r2SCAN meta-GGA predicts that CuNi4Y [F-43m, #216] has a volume of 13.1 Å³/atom.
r2SCAN meta-GGA predicts that Zn3CdMg2S6 [P3m1, #156] has a density of 4.380 g/cm³, a mean distance to the nearest neighbour of 2.571 Å, a lattice constant a of 3.659 Å, a lattice constant c of 17.96 Å and a mean distance from the S site to its 6 nearest neighbours of 2.590 Å.
r2SCAN meta-GGA gives NaBa4B3N6 [Im-3m] a mean lattice thermal conductivity at 300 K of 2.234 W/(m K) and a mean lattice thermal conductivity at 300 K with a single isotope of each element of 2.234 W/(m K).
DD-RSH-CAM+SOC gives Sb2O3 [P-421c] a theoretical smallest direct gap of 4.270 eV. As measured, Sb2O3 (orthorhombic, Pccn) has an optical gap of 3.3 eV.
r2SCAN50 gives InAl2BN4 [P-42m] (at 10 GPa) a theoretical smallest direct gap of 6.540 eV.
HSE06+D3(BJ) predicts that VWS3Se [P3m1, #156] has a bulk modulus of 66 GPa.
HSE06 hybrid DFT predicts that Cd4PtCu [P4/mmm, #123] has a volume of 21.4 Å³/atom.
r2SCAN meta-GGA gives InAlSe2 [Pnma] a volume of 28.2 Å³/atom.
DFT (PBEsol) predicts that K4H2ClBr [P2/m] (+3% biaxial strain in the (001) plane, other dimensions held) has a theoretical smallest direct gap of 3.462 eV.
r2SCAN meta-GGA predicts that beta-GaTe (uniaxial strain ∥ [1-100]: -2.4%) has a theoretical band gap of 0.48 eV. When GaTe (P63/mmc) is measured, the smallest direct gap is 1.45 eV (film, optical transmission).
PET-OMat-S (machine-learned potential) gives Cd5SeTe4 [I-4m2, #119] a bulk modulus of 36 GPa.
r2SCAN meta-GGA gives ZrSiC2 [Pmn2_1, #31] a density of states within about 0.2 eV of the Fermi level of 0.168 states/eV per atom.
DFT (PBEsol) gives Ti2N2O [Cmc2_1, #36] a static dielectric constant of 11.8.
PET-OMat-S+D3(BJ) (machine-learned potential) predicts that Bi2Li5K [P3m1, #156] has a lowest optical phonon at the zone centre (negative if imaginary) of 36.21 cm⁻¹.
PET-OMAD-S (machine-learned potential) predicts that γ-TiCu [P4/nmm] (remark: without LO-TO splitting) has a highest zone-center phonon of 304 cm-1.
HSE06 hybrid DFT predicts that SrAgCuSi2 [I-4m2] has an elastic constant C33 of 143.6 GPa, an elastic constant C44 of 57.84 GPa, a Poisson's ratio (Hill average) of 0.241, a longitudinal speed of sound in a polycrystal of 5.119 km/s, a transverse speed of sound in a polycrystal of 2.989 km/s and an elastic Debye temperature of 370.1 K.
SG4 gives SnCu2Te3 [Imm2, #44] a density of states within about 0.2 eV of the Fermi level of 0.136 states/eV per atom.
SevenNet-0 (machine-learned potential) gives Ba2Pd2TeSe [C2/m] a shear modulus (Hill average) of 16.76 GPa, a Young's modulus (Hill average) of 45.57 GPa, a highest zone-centre vibration of the computed cell of 120.6 cm⁻¹, an energy of mixing from BaPdTe and BaPdSe in the P63/mmc structure of 5.175 meV/atom, a Poisson's ratio (Hill average) of 0.359 and a longitudinal speed of sound in a polycrystal of 3.371 km/s.
r2SCAN meta-GGA predicts that Cs4Cd2SnSi [Amm2] has a lowest optical phonon at the zone centre (negative if imaginary) of 30.53 cm⁻¹.
SevenNet-0 (machine-learned potential) predicts that Cu4SiGeTe6 [Cm, #8] has a transverse speed of sound in a polycrystal of 1.217 km/s and an elastic Debye temperature of 137.0 K.
DFT (PBEsol) gives Na2SrS2 [P-3m1] a static dielectric constant of 9.0.
DFT (PBEsol) gives Mn4S3Se [Cm] (on the lattice of Cd4S3Se) a lowest optical phonon at the zone centre (negative if imaginary) of 64.36 cm⁻¹.
DFT (PBEsol) gives Ni3Ti2 [C2/m, #12] (at the lattice parameters of Ti2Pt3) a lowest optical phonon at the zone centre (negative if imaginary) of 76.51 cm⁻¹.
PET-MAD-S 1.6 (machine-learned potential) predicts that In2ZnLa3 [P4/mmm, #123] (+1.5% (001) biaxial strain) has an energy relative to the unstrained cell of 0.660 meV/atom and a mean in-plane stress, positive in tension of 0.259 GPa.